First-principles data

[PBE] RbLaS₂ (space group R3̄m), V_S× center, (0001) biaxial strain ε = -2%, 28-atom cell, relative to the pure elements: energy of formation = 4.66 eV
[PBE] La₂CCl (space group R3̄m), (112̄0) face, 3.8 Å thin film (remark: doubtful: it includes the strain energy of another functional's geometry): surface energy = 0.84 J m-2
[HSEsol] BiSbS₃ (space group C2/m), 2D form, 2-layer slab: theoretical band gap = 1.34 eV
[PBEsol] ZrSi2-type HfGe₂, (010) face, 14.7 Å thin film: surface energy = 1.41 J m-2
[PBEsol] SnSi₃C₄ (space group P3m1), (112̄0) face, 6.4 Å thin film: mean nearest-neighbor separation = 1.847 Å, film thickness (nucleus to nucleus) = 5.613 Å, smallest interatomic separation = 1.756 Å
[PBE] Cd₂ZnTe₃ (space group Imm2), (100) face, 8.9 Å thin film: valence band maximum below the vacuum level = 5.25 eV
[PBEsol] BAlNP (space group Pmc2₁) (remark: doubtful): static relative permittivity = 15.4
[r²SCAN] fcc Al, Pb_Al center, 3.7% Pb-doped: D(E) averaged from about 0.4 eV below to about 0.4 eV above E_F = 0.426 states/eV per atom
[SevenNet-l3i5 (machine-learned potential)] CrB-type HfNi: formation energy per atom = -0.54 eV/atom [measured: formation enthalpy = -96.7 kJ/mol (by direct synthesis calorimetry)]
[r²SCAN] La₂GaAl₂As (space group Imm2), (010) face, 4.3 Å thin film: work function φ = 3.14 eV
[AM05] hexagonal CrSi₂, (0001) face, 4.2 Å thin film (remark: doubtful): work function φ = 4.21 eV [measured: CrSi2 (P6222): work function = 3.7 eV]
[LDA] W₂S₃Te (space group P3m1), Te_W× center (next to 6 S), 24 atoms per supercell, pure elements as reference (remark: doubtful: it includes the strain energy of another functional's geometry): energy of formation = 5.10 eV
[PBEsol] bixbyite In2O3 (space group Ia-3): a-axis length = 10.16 Å [measured: a = 10.118 Å (bulk)]
[LDA] CrGaS₂Br₂ (space group Pmm2), 2D form, 2-layer slab: CBM depth below vacuum = 5.74 eV
[LDA] Co6MoSi6 (space group P6/mmm), (10-11) surface, 11.0 Å film (remark: doubtful: it includes the strain energy of another functional's geometry): surface energy = 2.73 J m-2
[PBE] Au₄PbSiP₄ (space group Amm2) (remark: doubtful): mean nearest-neighbor separation = 2.383 Å, cell parameter along the c axis = 11.70 Å, average distance from Pb to its 9 nearest neighbors = 3.527 Å, average distance from Si to its 9 nearest neighbors = 2.996 Å